DFT results

Within r2SCAN, Rb₂NaGaI₄ (P2/m) is found to have a mean atomic volume of 42.4 Å3/atom.
Ca₂Zn₃SSe₄ (R3m) was studied in LDA+U, where its CBM effective mass equals 0.17 m_0.
MgCd₂STe₂ (C2) was studied in r2SCAN (remark: doubtful), where its formation energy equals -0.69 eV/atom.
BaCu2O4 (I41/a) was studied in PBEsol (remark: without LO-TO splitting), where its highest optical phonon frequency at Γ equals 671 cm-1.
Within LDA, TaNbRu₃ (Cmcm) is found to have a density of states within about 0.4 eV of the Fermi energy of 0.726 states/eV per atom.
KIrSe₂ (P3̄m1) was studied in r2SCAN, where its CBM effective mass equals 0.38 m_0.
HfZn₂ (P3̄m1) was studied in r2SCAN+SOC, where its mean atomic volume equals 16.4 Å3/atom. When HfZn2 (Fd-3m) is measured, the volume is 16.34 Å³/atom (diffraction).
Within rVV10, AlSeCl₇ (P1) (remark: without LO-TO splitting) is found to have a highest optical phonon frequency at Γ of 506 cm-1.
Within PET-OMAD-S (machine-learned potential), ordered Mo₀.₃₇₅W₀.₆₂₅ (Pmm2) is found to have a frequency of the lowest Γ-point optical mode (negative values denote imaginary frequencies) of 109.0 cm-1.
W₂C (I4/mcm) was studied in PBEsol, where its density of states within about 0.4 eV of the Fermi energy equals 0.525 states/eV per atom and its highest zone-center phonon frequency of the computed cell equals 662.6 cm-1.
Within r2SCAN, Al₅N₂PAs₂ (R3m) (at 2 GPa) is found to have a mean atomic volume of 16.6 Å3/atom.
Ca₃PtAl₃Sn₂ (P6̄2m) was studied in r2SCAN, where its resistivity ρ at 300 K equals 27.3 uOhm cm.
Within HSE06, Ba2Sb (Fm-3m) is found to have a frequency of the lowest Γ-point optical mode (negative values denote imaginary frequencies) of 79.16 cm-1.
Within mBEEF, BaPb₂SnTe₄ (P4/mmm) is found to have a mean atomic volume of 36.7 Å3/atom.
Within r2SCAN, KAlSi (P-6m2) (on the lattice of KGaSi) is found to have an average nearest-neighbour interatomic distance of 2.805 Å and an average nearest-neighbor distance at the 3-coordinate Al site of 2.394 Å.
Within PBEsol+SOC, EuAgSF (P4/nmm) is found to have a computed electronic band gap of 0.00 eV.
Ta₂CrFe (Fm3̄m) (+2% biaxial strain in the (001) plane) was studied in HSE06, where its mean atomic volume equals 14.7 Å3/atom.
hcp Al (P6₃/mmc) was studied in EAM (force field), where its frequency of the lowest Γ-point optical mode (negative values denote imaginary frequencies) equals 131.9 cm-1.
PdCd₂Ga (Fmmm) was studied in HISS, where its mean atomic volume equals 18.0 Å3/atom.
Within rVV10, H₂ScBr₅ (P1) (remark: doubtful) is found to have a hole effective mass (harmonic mean over directions) of 1.983 m_0.
Within r2SCAN, Sc2MgO4 (R3m) is found to have a low-frequency dielectric constant of 18.6.
Within HSEsol, L12 Co₃Pt is found to have a density of states within about 0.2 eV of the Fermi energy of 0.319 states/eV per atom, a spin polarisation near the Fermi level of -60.51 % and a maximum local spin moment of 2.165 μ_B.
Within r2SCAN, Ca₂CdP₂ (P3m1) is found to have a frequency of the lowest Γ-point optical mode (negative values denote imaginary frequencies) of 112.1 cm-1, an average lattice thermal conductivity at 300 K of 2.176 W/m-K, a phonon thermal conductivity along the c-axis at 300 K of 2.058 W/m-K and a directionally averaged lattice thermal conductivity at 300 K without isotope scattering of 2.193 W/m-K.
BeMgZn₂S₄ (P4̄2m) (-1.5% biaxial strain in the (100) plane) was studied in PBEsol, where its computed electronic band gap equals 2.88 eV.